Calculated properties

crystal  symmetry  case  observed  method  remark  result
CdZnSnO4  P2/m  -  -  r²SCAN  -  calculated band gap Eg 1.35 eV
LiH2OCl  Pmma  -  LiH2OCl (Cmcm): formation enthalpy = -712.5 kJ/mol, or -1.477 eV/atom (powder, 298.15 K, National Bureau of Standards evaluation of thermochemical measurements)  HSE06  -  formation energy from the elements -1.43 eV/atom
Ca2Cu2ZnO2S2  I4/mmm  -  -  MS1  -  calculated band gap Eg 0.87 eV
platinum zinc lead antimonide Pt3ZnPbSb  Amm2  -  -  r²SCAN  -  unit cell dimension a 5.528 Å; b lattice parameter 11.99 Å; c-axis lattice parameter 7.157 Å; volumetric mass density 13.72 g/cm³; mean nearest-neighbour distance 2.653 Å
Ta4Mo3 intermetallic  C2/m  ε_biax = +0.5% in the (001) plane  -  SOGGA11  -  cell volume per atom 17.2 Å³ per atom
In2AlPAs2  P3m1  at p = 6 GPa  -  HSE06  -  volumetric strain -7.324 %
Y2ZrIr3 intermetallic  P4/mmm  ε_biax = -2% in the (001) plane  -  LDA  doubtful  density of states within about 0.2 eV of the Fermi energy 0.404 states/eV per atom
C26H16O2  P2_1/c  ε_biax = +3% in the (010) plane, all other strains zero  -  rev-vdW-DF2  -  calculated band gap Eg 1.92 eV
lanthanum tin telluride LaSnTe3  P-31m  -  -  LDA  doubtful  orientationally averaged effective hole mass (harmonic average) 0.503 mₑ
Ni2Sn3 intermetallic  P-3m1  -  -  SCAN  doubtful: it includes the strain energy of another functional's geometry  formation energy from the elements -0.03 eV/atom
Sb2B3N5  I-4m2  -  -  revTPSS  -  cell volume per atom 9.3 Å³ per atom
In2Sb2Se3Te3  Imm2  -  -  HSE06  -  calculated band gap Eg 0.00 eV
SrCuF4  I41/a  -  -  SevenNet-l3i5 (machine-learned potential)  -  wavenumber of the lowest-lying optical phonon at the Brillouin zone centre (negative if imaginary) 62.26 cm-1
In4AlP3Sb2  Imm2  at p = 8 GPa  -  GGA-PBEsol  -  electron effective mass 0.12 mₑ
ZnTiGa2 intermetallic  P4/mmm  with the lattice vectors of MgTiGa2  -  HSE06  -  density of states within about 0.2 eV of the Fermi energy 0.248 states/eV per atom; average band velocity magnitude at EF 7.967 10⁵ m/s; G_Hill 54.42 GPa; VRH Young's modulus 132.4 GPa; C11 158.7 GPa; C12 27.04 GPa
RbCaH3  Pm-3m  +1.6% biaxial strain in the (001) plane  -  AK13  -  calculated band gap Eg 6.01 eV